Computed values

hexagonal indium(II) telluride in P63/mmc (-3.6% isotropic strain within the (0001) plane) was studied in HSE06, where its calculated lowest direct bandgap equals 1.546 eV. When InTe (P63/mmc) is measured, the band gap is 2.1 eV (film, 1 layer, scanning tunnelling spectroscopy).